DFT results

crystal, symmetry, system, expt., method, result
rhombohedral Li6SbBi, "R-3m, #166", -, -, r2SCAN, length of lattice vector a 4.671 Å; c 22.88 Å; crystal density 4.290 g/cm^3; maximum first-shell Li–neighbour separation r_max 2.901 Å
rhombohedral HfZr2MoF12, "R-3m, #166", -, -, PBEsol, length of lattice vector a 5.941 Å; c 27.69 Å; crystal density 4.031 g/cm^3; average nearest-neighbor distance ⟨dNN⟩ 2.023 Å
rhombohedral Zr5CN4, "R-3m, #166", +1.6% (10-10) biaxial strain, -, PBEsol, length of lattice vector a 3.224 Å; c 40.20 Å; crystal density 7.119 g/cm^3; average nearest-neighbor distance ⟨dNN⟩ 2.280 Å; minimum first-shell coordination distance d_min of C 2.289 Å; maximum first-shell C–neighbour separation r_max 2.309 Å
orthorhombic Sn2SSe, "Pmn21, #31", +2% (010) biaxial strain, -, rev-vdW-DF2, length of lattice vector a 4.193 Å; b-axis length 11.40 Å; c 4.503 Å; crystal density 5.377 g/cm^3; average nearest-neighbor distance ⟨dNN⟩ 2.711 Å; minimum first-shell coordination distance d_min of Sn 2.639 Å
δ3-MoN, -, +0.8% (0001) biaxial strain, "unstrained MoN (hexagonal): density = 9.2 g/cm³ (298 K); unstrained MoN (hexagonal, N superlattice, P63mc): a = 5.725, c = 5.608 Å", r2SCAN, length of lattice vector a 5.795 Å; c 5.613 Å; crystal density 8.949 g/cm^3; average nearest-neighbor distance ⟨dNN⟩ 2.147 Å; minimum first-shell coordination distance d_min of Mo 2.134 Å; maximum first-shell Mo–neighbour separation r_max 2.228 Å
tetragonal Ni6SiSe2, "I4mm, #107", -, -, PBEsol, length of lattice vector a 3.534 Å; c 18.12 Å; crystal density 7.896 g/cm^3; average nearest-neighbor distance ⟨dNN⟩ 2.361 Å
tetragonal Ti2BiAlO6, "P4/mmm, #123", under 10 GPa, -, r2SCAN, length of lattice vector a 3.840 Å; c 7.700 Å; crystal density 6.254 g/cm^3; average nearest-neighbor distance ⟨dNN⟩ 2.067 Å; minimum first-shell coordination distance d_min of Ti 1.890 Å; maximum first-shell Ti–neighbour separation r_max 1.960 Å
SnBiSbTe4, -, two-dimensional structure, -, PBE, length of lattice vector a 4.412 Å; average nearest-neighbor distance ⟨dNN⟩ 3.106 Å; thickness excluding van der Waals radii 11.23 Å
Ag2TaNbO6, R3, +1.2% biaxial strain in the (0001) plane, -, PBEsol, length of lattice vector a 5.541 Å; c 13.65 Å; crystal density 8.039 g/cm^3; average nearest-neighbor distance ⟨dNN⟩ 2.027 Å; minimum first-shell coordination distance d_min of Ag 2.395 Å; maximum first-shell Ag–neighbour separation r_max 2.400 Å
trigonal Sn4CuAu3, "P-3m1, #164", -, -, PBE, length of lattice vector a 4.359 Å; c 11.00 Å; crystal density 10.36 g/cm^3; average nearest-neighbor distance ⟨dNN⟩ 2.765 Å; minimum first-shell coordination distance d_min of Sn 2.795 Å; maximum first-shell Sn–neighbour separation r_max 2.905 Å
tetragonal MnFe2PdNi8, "P4mm, #99", -, -, PBE, length of lattice vector a 3.606 Å; c 10.73 Å; crystal density 8.836 g/cm^3; average nearest-neighbor distance ⟨dNN⟩ 2.513 Å; minimum first-shell coordination distance d_min of Pd 2.550 Å; maximum first-shell Pd–neighbour separation r_max 2.596 Å
monoclinic TaPtTe4, "P2/m, #10", -, -, PBE+D3(BJ), length of lattice vector a 5.819 Å; b-axis length 3.843 Å; c 6.978 Å; crystal density 9.435 g/cm^3; average nearest-neighbor distance ⟨dNN⟩ 2.736 Å; conventional-cell β 91.19 deg
monoclinic Mg2CoTa2O8, "C2/c, #15", -, -, PBE+U, length of lattice vector a 19.05 Å; b-axis length 5.997 Å; c 5.195 Å; conventional-cell β 90.20 deg
orthorhombic Ba2YInSe5, "Cmc21, #36", +1% (001) biaxial strain, "Ba2YInSe5 (Cmc21): a = 4.252, b = 18.74, c = 13.271 Å (153 K, diffraction, on the paper's own axes)", r2SCAN, length of lattice vector a 4.331 Å; b-axis length 19.19 Å; c 13.30 Å; crystal density 5.248 g/cm^3; average nearest-neighbor distance ⟨dNN⟩ 2.816 Å; minimum first-shell coordination distance d_min of Ba 3.277 Å
trigonal Mo2SeTe3, "P3m1, #156", -, -, rev-vdW-DF2, length of lattice vector a 3.479 Å; c 13.89 Å; crystal density 7.453 g/cm^3; average nearest-neighbor distance ⟨dNN⟩ 2.669 Å; minimum first-shell coordination distance d_min of Te 2.718 Å; maximum first-shell Te–neighbour separation r_max 2.730 Å
monoclinic Mo2CoS4, "C2/m, #12", -, "a = 13.091, b = 3.277, c = 5.897 Å (diffraction, on the paper's own axes)", PBE, length of lattice vector a 12.39 Å; b-axis length 3.201 Å; c 5.920 Å; crystal density 5.904 g/cm^3; average nearest-neighbor distance ⟨dNN⟩ 2.332 Å; conventional-cell β 114.8 deg